DFT results

GGA-PBE run on PtHg2 (space group P4/mmm, tetragonal), (111) surface finished: surface energy = 0.55 J/m2
VASP (PBEsol) run on Ca-doped Al Σ11(113) grain boundary finished: boundary energy = -0.031 J/m², segregation energy = -0.468 eV per solute, segregation energy of the least bound solute = -0.468 eV, boundary expansion = 0.919 Å
Our DFT code (r²SCAN) run on MoS2, doped with 10^18.5 cm⁻³ Ta, grown at 1000 °C with anion share 0.8 and 10^−4 bar of hydrogen, annealed at 675 °C (remark: hydrogen from H2 or its compound with the anion, whichever gives it the lower chemical potential) finished: log10 of the holes per cm³ = 18.02, log10 of the solubility per cm³ = 20.81, supersaturation = -1.17 eV
r²SCAN run on Chevrel-phase YMo6S8 (space group R-3) finished: net magnetic moment = 0.00 μB/atom
HSE run on alpha-HoSF (remark: 4f levels left out) finished: computed band gap = 2.12 eV
r²SCAN run on TaSbO5 (space group P-1, triclinic) finished: formation energy = -2.28 eV/atom
r²SCAN+rVV10 run on Zr2ReTc (space group Fm-3m, cubic), (311) surface, alternative slab cut finished: surface energy = 2.68 J/m2
r²SCAN run on glaserite-type Cs3NaMo2O8 finished: net magnetic moment = 0.00 μB/atom
DD-RSH-CAM with spin-orbit coupling run on m-GaTe finished: computed band gap = 1.60 eV; vs experimental value: band gap 1.66 eV (monoclinic layered, photoluminescence)
r²SCAN+rVV10 run on BaZnCl4 (space group Pnna, orthorhombic) finished: volume = 27.9 Å³/atom; vs experimental value: BaZnCl4 (Pbcn): volume 28.37 Å³/atom (diffraction)
r²SCAN run on HfHg2B (space group P-3m1, trigonal) finished: net magnetic moment = 0.00 μB/atom
r²SCAN+rVV10 run on CuScS2 (space group P3m1, trigonal), (10-13) surface finished: surface energy = 0.77 J/m2
r²SCAN+D4 run on half-Heusler ZrIrSb finished: formation energy = -1.10 eV/atom
r²SCAN run on GdPt2 (space group Fd-3m) finished: volume = 18.9 Å³/atom; vs experimental value: volume 18.54 Å³/atom (diffraction)
band alignment (HSE06, as a correction to r²SCAN+rVV10) run on Cu2Al2SeS3 (space group C2, monoclinic), (001) surface, against: water finished: margin for making hydrogen at pH 7 by HSE06 = 0.77 eV, margin for making oxygen at pH 7 by HSE06 = 0.95 eV, limiting margin for splitting neutral water by HSE06 at the most stable face = 0.77 eV
r²SCAN run on orthorhombic CaHfO3 (space group Pnma) finished: volume = 12.7 Å³/atom